formula  symmetry  theory  result  expt.
CsCl-type PdIn  -  BLYP  volume per atom 19.5 Å³ per atom  -
Cs₂AgBiCl₆ double perovskite  -  HSE06+D3  unit cell dimension a 10.710 angstrom  a = 10.793 Å (cubic double perovskite, single crystal, 298 K, single-crystal X-ray diffraction)
pyrochlore La₂Hf₂O₇  Fd-3m  PBE  top Γ-point phonon frequency ν_max with the long-range dipole-dipole (LO-TO) correction 728 cm-1  -
benitoite-type BaTiSi₃O₉  -  r²SCAN  aggregate shear modulus 61.6 GPa; E_iso 158 GPa; effective isotropic Poisson ratio 0.281; second-order elastic constant C11 196 GPa; second-order elastic constant C12 68.8 GPa; second-order elastic constant C13 83.5 GPa  -
cubic GeTe  -  HSE06+D3  computed bandgap energy 0.22 eV  GeTe (amorphous): optical gap 0.7 eV (amorphous)
MgAl2O4 spinel  Fd-3m  r2SCAN0  volume per atom 9.2 Å³ per atom  volume 9.45 Å³/atom (diffraction)
Tl₃TaS₄  I-43m  rVV10  volume per atom 29.1 Å³ per atom  volume 28.20 Å³/atom (diffraction)
YCu₂  Imma  PBE  unit cell dimension a 4.296 angstrom; lattice parameter b 6.849 angstrom; cell length c 7.364 angstrom  a = 4.308, b = 6.891, c = 7.303 Å (diffraction, on the paper's own axes)
Pd2MnSn  Fm-3m  vdW-DF-cx  total magnetic moment per atom 1.03 Bohr magnetons per atom  saturation moment per atom 1.058 μB (saturation magnetisation)
C15 TaV2  Fd-3m  vdW-DF-cx  aggregate shear modulus 36.2 GPa; E_iso 103 GPa; effective isotropic Poisson ratio 0.418; second-order elastic constant C11 270 GPa; second-order elastic constant C12 180 GPa; second-order elastic constant C13 180 GPa  shear modulus 47.8 GPa (10 K, resonant ultrasound spectroscopy), Poisson's ratio 0.375 (300 K, resonant ultrasound spectroscopy); TaV2 (alloy, Im-3m): Young's modulus 143.8 GPa (295 K, resonant ultrasound spectroscopy)
CaC2-type KO₂  -  revPBE  volume per atom 19.5 Å³ per atom  volume 18.16 Å³/atom (diffraction)
OsO2  P42/mnm  rev-vdW-DF2  total magnetic moment per atom 0.00 Bohr magnetons per atom  -